DFT results

formula; space group; case; theory; mean atomic volume [Å3/atom]; measured
HfCoNiSi2; I-4m2, No. 119; +0.75% biaxial strain in the (100) plane; GGA-PBEsol; 13.2; -
B3 magnesium oxide; -; -; PBEsol+U; 12.0; MgO (Fm-3m): volume = 9.44 Å³/atom (diffraction)
LaRhGe3; I4mm, No. 107; +3% biaxial strain in the (110) plane; optB88-vdW; 21.7; -
ZrNiGe2; Pmc21; -; revTPSS; 15.8; -